Computed values

Task: estimate the LDA result for C18H10Cl2O2S2 (P21/c).
Answer: calculated smallest direct gap 1.133 eV

Q: What does PBEsol give for orthorhombic Pt₃Rb₂S₄ (Fmmm, No. 69) (biaxial ε_∥ = -3%, (001) plane)?
A: The calculated smallest direct gap is 1.371 eV.

Q: What does GW (G0W0 from PBE) give for wurtzite TeZn?
A: The calculated smallest direct gap is 2.276 eV.
Experiment gives TeZn (P63mc) a band gap of 2.3 eV (nanostructure, micro-photoluminescence of single nanowires at room temperature).

Q: What does SOGGA11-X give for Cs2NaYbCl6 (Fm-3m) (remark: 4f levels left out)?
A: The calculated smallest direct gap is 8.405 eV.

Q: What does LDA give for triclinic C₆H₇FO₃ (P1, No. 1)?
A: The calculated smallest direct gap is 4.818 eV.

Q: What does revM11 give for MgCd2Hg2Se5 (I-4m2) (+0.8% biaxial strain in the (001) plane) (remark: doubtful: the k-mesh, or the interpolation on it, may be too coarse)?
A: The calculated smallest direct gap is 6.113 eV.

Task: estimate the GW (G0W0 from r²SCAN) result for triclinic C₁₇H₁₀FN₃O₂ (P1̄, No. 2) (at 1.5 gigapascals).
Answer: calculated smallest direct gap 3.956 eV

Q: What does HSE06 give for Au2CdSiTe4 (I-42m)?
A: The calculated smallest direct gap is 0.367 eV and the hole mass (harmonic mean over directions) is 0.098 m_e.

Task: estimate the HISS result for cubic CoMnSnTi (F4̄3m, No. 216).
Answer: calculated smallest direct gap 1.877 eV, shear modulus (Hill average) 146.0 GPa, Young's modulus (Hill average) 355.9 GPa, elastic constant C11 393.0 GPa, elastic constant C12 119.6 GPa and elastic constant C44 152.6 GPa

Task: estimate the r²SCAN+D3(BJ) result for monoclinic C₅H₅NO₃S (P2₁/c, No. 14) (at 4 gigapascals).
Answer: calculated smallest direct gap 3.141 eV

Task: estimate the r2SCAN result for Al2GeS (I-42d) (at 4 GPa).
Answer: calculated smallest direct gap 1.786 eV

Task: estimate the r²SCANh result for trigonal Hf₂S₅SeSn (P3m1, No. 156) (biaxial ε_∥ = +1.5%, (0001) plane).
Answer: calculated smallest direct gap 2.371 eV

Task: estimate the HSE06+D3 result for monoclinic S (C2/c, No. 15) (biaxially strained by +1.5% in the (100) plane, cell otherwise fixed).
Answer: calculated smallest direct gap 3.436 eV, hole mass (harmonic mean over directions) 2.235 m_e, energy relative to the unstrained cell 0.189 meV/atom and mean in-plane stress, positive in tension 0.150 GPa

Q: What does PBEsol give for tetragonal CdS₃Se₂Zn₄ (I4̄m2, No. 119)?
A: The calculated smallest direct gap is 1.288 eV.

Q: What does LDA give for C4H2N2O4 (P21/c) (at 4.5 GPa)?
A: The calculated smallest direct gap is 1.822 eV.

Task: estimate the RS-DDH result for orthorhombic CH₃SiNO (Pnma, No. 62) (biaxial ε_∥ = +2%, (001) plane).
Answer: calculated smallest direct gap 9.382 eV

Q: What does MS-PBEl give for Cd5Hg2Se7 (R3m) (remark: doubtful: the gap is so narrow that the bands may be crossed or inverted)?
A: The calculated smallest direct gap is 0.144 eV.

Q: What does PBEsol give for BaSrZr2O6 (Imm2) (-2% uniaxial strain along [100])?
A: The calculated smallest direct gap is 3.556 eV.

Q: What does r²SCAN+rVV10 give for orthorhombic Mg₄PbS₃Se₂ (Imm2, No. 44) (at the lattice parameters of PbCd₄S₃Se₂)?
A: The calculated smallest direct gap is 2.113 eV.

Task: estimate the DD-RSH-CAM result for rhombohedral Cl₆CsI (R3̄, No. 148) (biaxial ε_∥ = -1.5%, (0001) plane).
Answer: calculated smallest direct gap 4.491 eV and median energy of the optical transitions 6.884 eV

Q: What does HSE06 give for Cd2Mg3S3Se2 (Imm2) (-0.8% biaxial strain in the (010) plane)?
A: The calculated smallest direct gap is 2.809 eV.

Task: estimate the HSE06+D3(BJ) result for monoclinic CH₇N₇O₄ (Pc, No. 7) (biaxially strained by +3.6% in the (001) plane, cell otherwise fixed).
Answer: calculated smallest direct gap 4.186 eV

Task: estimate the HSE06 result for orthorhombic Cs₂PdS₂ (Immm, No. 71) (at the lattice parameters of Cs₂PdSe₂).
Answer: calculated smallest direct gap 2.437 eV

Task: estimate the HSE06 result for monoclinic S₇SeTi₂Zr₂ (Cm, No. 8) (at 4 gigapascals).
Answer: calculated smallest direct gap 0.204 eV

Q: What does LDA give for monoclinic ClCoS (C2/m, No. 12)?
A: The calculated smallest direct gap is 0.550 eV.

Task: estimate the PBEsol+D3 result for orthorhombic BiF₆NS₂ (Cmmm, No. 65) ([100]–[010] shear strain: +0.75%).
Answer: calculated smallest direct gap 2.189 eV

Q: What does HSE06+D3 give for monoclinic C₁₃H₁₀N₄O₅ (C2, No. 5)?
A: The calculated smallest direct gap is 3.054 eV.

Task: estimate the r2SCAN result for rhombohedral S₈Sn₃Ti (R3̄m, No. 166) (biaxial ε_∥ = -2%, (112̄0) plane).
Answer: calculated smallest direct gap 0.770 eV

Task: estimate the HSE06 result for orthorhombic MgO₃Sn₂ (Pmn2₁, No. 31) (biaxially strained by +2% in the (001) plane, cell otherwise fixed).
Answer: calculated smallest direct gap 2.339 eV, hole mass (harmonic mean over directions) 0.628 m_e and median energy of the optical transitions 5.047 eV

Q: What does LAK give for rhombohedral O₆PtY₂Zn (R3̄, No. 148)?
A: The calculated smallest direct gap is 2.583 eV.

Task: estimate the evGW@r²SCAN result for tetragonal MoO₁₂W₃ (I4mm, No. 107).
Answer: calculated smallest direct gap 1.483 eV

Q: What does RS-DDH give for C12H6Se6 (C2/c) (at 4 GPa)?
A: The calculated smallest direct gap is 1.686 eV.